1. Cu6AsPO8 [P23, no. 195]: DFT (PBEsol) mean atomic volume 11 A^3/atom
2. Nb2Mo2Ge3Si5 [Amm2, no. 38]: DFT (PBEsol) mean atomic volume 14 A^3/atom
3. ordered Hf0.125Ti0.875Si [Pm, no. 6], uniaxial strain ε = +1% along [010]: MACE-MPA-0 (machine-learned potential) mean atomic volume 15 A^3/atom
4. Cu3Au-type PtCu3: DFT (PBE) mean atomic volume 13 A^3/atom
5. zirconium tantalum nitride (ZrTaN2) [P-6m2, no. 187], at 2 gigapascals: DFT (PBEsol) mean atomic volume 11 A^3/atom
6. intermetallic TiMoRu2 [P4/mmm, no. 123]: MACE-MPA-0 (machine-learned potential) mean atomic volume 15 A^3/atom
7. gallium aluminum arsenide (Ga2AlAs3) [Cm, no. 8], Cm atomic arrangement with 44% mixed pairs: GFN1-xTB (tight binding) mean atomic volume 23 A^3/atom
8. zincblende HgTe: r2SCAN meta-GGA mean atomic volume 36 A^3/atom; vs experiment: volume = 33.50 Å³/atom (diffraction)